Calculations on ordered Na0.75Li0.25S (P-3m1, No. 164) (under biaxial strain of +2.4% in the (0001) plane, other dimensions fixed) with DFT (PBEsol) yield a theoretical smallest direct gap of 1.366 eV.
Calculations on Ru5Si3 (Pbam, No. 55) (under uniaxial strain of -2.4% in the [001] direction) with DFT-LDA yield a lattice constant a of 5.247 Å, a lattice constant b of 9.797 Å, a lattice constant c of 3.899 Å, a density of 9.770 g/cm³, a mean distance to the nearest neighbour of 2.400 Å and a shortest distance from Si to its first shell of neighbours of 2.370 Å.
With PBE+U, we obtain for Ca4ZrMn3O12 (Amm2) a largest spin moment on one atom of 3.200 μB.
Calculations on B2 CoAl (Pm-3m, No. 221) (lattice fixed to that of CoFe) with PET-OMat-S (machine-learned potential) yield a shear modulus (Hill average) of 105.3 GPa, a Young's modulus (Hill average) of 265.4 GPa, an elastic constant C11 of 271.6 GPa, an elastic constant C12 of 140.2 GPa, an elastic constant C44 of 144.6 GPa and a Poisson's ratio (Hill average) of 0.260. Measurements on unstrained CoAl (B2, Pm-3m) find a Young's modulus of 294 GPa.
Calculations on Sr3PtCrO6 (C2/c) with PBE+U yield a magnetic moment of 0.00 μB/atom.
With PET-MAD-S 1.6 (machine-learned potential), we obtain for In5TlBi6 (P-4m2, No. 115) a bulk modulus of 33 GPa.
Calculations on IrNi7Si8 (Cm) (+3% biaxial strain in the (001) plane) with GFN1-xTB (tight binding) (remark: doubtful: it relaxed to a cell whose proportions differ from the given one's by over 8%) yield an energy relative to the unstrained cell of 10.52 meV/atom and a mean in-plane stress, positive in tension of 3.729 GPa.
With DFT (PBE), we obtain for ordered Sc0.5Ga0.5N (P4/mmm, No. 123) (uniaxial strain ∥ [110]: +1.6%, transverse dimensions constant) a mean distance to the nearest neighbour of 2.203 Å, a shortest distance from Sc to its first shell of neighbours of 2.203 Å and a longest distance from Sc to its first shell of neighbours of 2.238 Å.
With PET-OMat-S (machine-learned potential), we obtain for RhCoPtAl3 (P4mm) an elastic constant C44 of 100.5 GPa.
Calculations on Ti2MoAlC2 (P63mc, No. 186) with RPBE yield a volume of 12.7 Å³/atom.
Calculations on ScSbSe2Te (R3m, No. 160) with r2SCAN+rVV10 (remark: doubtful: it includes the strain energy of another functional's geometry) yield a formation energy of -0.96 eV/atom.
Calculations on LiNiAl2 (Fm-3m, No. 225) (at 4 gigapascals) with DFT-LDA yield a lowest optical phonon at the zone centre (negative if imaginary) of 239.7 cm⁻¹.
With PBE+D3(BJ), we obtain for CdCl2 (R-3m, No. 166) a volume of 25.0 Å³/atom. In experiments on it, the volume is 24.94 Å³/atom (diffraction).
Calculations on In5GaSe5S (P3m1, No. 156) (under uniaxial strain of +1.5% in the [1-100] direction) with SevenNet-l3i5+D3(BJ) (machine-learned potential) yield a volume of 28.4 Å³/atom.
With HSEsol, we obtain for a sheet of HAlO2 (-1.2% uniaxial strain in its plane, at right angles to a shortest lattice vector) (remark: doubtful: the run may have ended in a false, metastable or unconverged electronic or spin state) an electron affinity of 1.17 eV.
Calculations on RuCoNi2Si8 (Cm, No. 8) (under uniaxial strain of +2% in the [100] direction) with SevenNet-0 (machine-learned potential) yield a volume of 13.7 Å³/atom.
Calculations on Cu4In3ScO8 (C2/m, No. 12) with DFT-LDA yield a volume of 13.2 Å³/atom.
Calculations on alpha-MoSi2 (I4/mmm, No. 139) (-1.5% (110) biaxial strain) with MACE-MPA-0 (machine-learned potential) yield an energy relative to the unstrained cell of 11.31 meV/atom and a mean in-plane stress, positive in tension of -9.136 GPa.
Calculations on ordered TiW0.5Mo0.5Si2 (Pm, No. 6) (+2% (001) biaxial strain) with PET-MAD-S 1.6 (machine-learned potential) (remark: doubtful: it relaxed to a cell whose proportions differ from the given one's by over 8%) yield a volume of 14.6 Å³/atom.
Calculations on HfSSe (P3m1) with MACE-MPA-0+D3(BJ) (machine-learned potential) yield a volume of 22.7 Å³/atom.
With DFT (PBE), we obtain for TiMoN2 (P-6) (remark: doubtful: it includes the strain energy of another functional's geometry) a formation energy of -1.02 eV/atom.
Calculations on Ca3ZnO4 (R-3m, No. 166) with DFT (r2SCAN) yield an electron effective mass of 0.49 m_e.
Calculations on Mn3InSn (Pnma, No. 62) with DFT (PBE) yield a largest spin moment on one atom of 3.000 μB.
With PET-MAD-S 1.6 (machine-learned potential), we obtain for ScBiO3 (Cc, No. 9) (-3.6% (100) biaxial strain) a volume of 13.1 Å³/atom. In the lab, unstrained ScBiO3 (C2) shows a volume of 13.73 Å³/atom (diffraction).
Calculations on Ru5Rh (P-3m1) (-1.2% biaxial strain in the (0001) plane) with AM05 yield a density of states within about 0.4 eV of the Fermi level of 0.875 states/eV per atom, an energy relative to the unstrained cell of 8.535 meV/atom and a mean in-plane stress, positive in tension of -8.995 GPa.
Calculations on Sr3PbF8 (Cmmm, No. 65) with DFT (PBE) yield a density of 5.053 g/cm³, a mean distance to the nearest neighbour of 2.539 Å, a lattice constant a of 8.327 Å, a lattice constant b of 11.78 Å, a lattice constant c of 4.166 Å and a mean distance from the Sr site to its 8 nearest neighbours of 2.542 Å.
With PBE+D3(BJ), we obtain for MoVS3Se (P3m1, No. 156) (-3.6% (0001) biaxial strain) a lattice constant a of 3.065 Å, a lattice constant c of 12.12 Å, a density of 5.425 g/cm³, a mean distance to the nearest neighbour of 2.368 Å, a shortest distance from Mo to its first shell of neighbours of 2.371 Å and a longest distance from Mo to its first shell of neighbours of 2.505 Å.
Calculations on PtHg2 (P4/mmm) (+1.5% uniaxial strain along [110]) with PET-MAD-S 1.6 (machine-learned potential) yield a lowest optical phonon at the zone centre (negative if imaginary) of 50.61 cm⁻¹.
With DFT (PBE), we obtain for CoAu3AgCd3 (P4mm) a density of states within about 0.2 eV of the Fermi level of 0.557 states/eV per atom, a spin polarisation near the Fermi level of -47.57 % and a largest spin moment on one atom of 1.506 μB.
Calculations on NaMgAlO3 (C2/c, No. 15) with DFT (r2SCAN) yield a formation energy of -2.51 eV/atom.
Calculations on 2H-SiC (P63mc, No. 186) with DFT (PBE) yield a density of 3.170 g/cm³, a mean distance to the nearest neighbour of 1.893 Å, a lattice constant a of 3.092 Å, a lattice constant c of 5.074 Å and a mean distance from the C site to its 4 nearest neighbours of 1.896 Å. Measurements on it find a density of 3.2 g/cm³ (2H wurtzite, single crystal, X-ray density, X-ray diffraction) and a = 3.08 Å (2H, approximate value).
With GFN1-xTB (tight binding), we obtain for TiO2 (P3221, No. 154) a volume of 17.0 Å³/atom. In experiments on TiO2 (P42/mnm), the volume is 10.39 Å³/atom (300 K, diffraction).